Task: estimate the r2SCAN+rVV10 result for BiSb2Se5 [C2/m].
Answer: energy of formation -0.29 eV/atom

Q: What does PBEsol give for a (100)-oriented surface of HfTi2Co4Sn2Sb [Imm2]?
A: The work function is 4.21 eV.

Task: estimate the r2SCAN result for Ca2Pd3Ge [R-3m].
Answer: energy of formation -0.81 eV/atom

Task: estimate the r2SCAN result for ilmenite-type MgSiO3.
Answer: density 3.80 g/cm³, energy above competing phases 109 meV/atom and cohesive energy 5.94 eV/atom
Experimentally, MgSiO3 (R-3) has a density of 3.807 g/cm³ (ilmenite, 298 K).

Q: What does r2SCAN give for MgRu [P1] (remark: the magnetic order is undecided)?
A: The largest atomic moment is 0.37 μB, the magnetisation is 0.00 T, the size of the spin polarisation at Fermi level is 0.00 % and the lead of parallel spins over the best other order is -1 meV per magnetic atom.

Task: estimate the r2SCAN result for Ca2TiSe4 [P1].
Answer: density 4.14 g/cm³, energy above competing phases 47 meV/atom, cohesive energy 4.55 eV/atom and states at Fermi level 0.12 per eV per atom

Task: estimate the r2SCAN+U result for Ca2CrTiO6 [P21/c] (remark: the magnetic order is undecided).
Answer: net moment 0.20 μB/atom

Q: What does optB86b-vdW give for Mo4Sb2Te11 [R3]?
A: The density is 6.62 g/cm³ and the energy above competing phases is 72 meV/atom.

Task: estimate the r2SCAN+U result for CuFe5O8 [F-43m].
Answer: largest atomic moment 3.92 μB, magnetisation 1.17 T and lead of parallel spins over the best other order -100 meV per magnetic atom
Measurements on Cu0.5Fe2.5O4 (alloy, Fd-3m) find a saturation moment per atom of 0.7143 μB (10 K, saturation magnetization).

Q: What does r2SCAN give for BaAuInO4 [P-4]?
A: The density is 7.63 g/cm³, the energy above competing phases is 74 meV/atom and the cohesive energy is 4.37 eV/atom.

Task: estimate the HSE06 result for YScAl2O6 [Pmc21].
Answer: calculated least direct gap 6.52 eV

Q: What does r2SCAN+U give for ordered In0.5Ga0.5VO3 [Pna21]?
A: The density is 5.63 g/cm³ and the energy above competing phases is 26 meV/atom.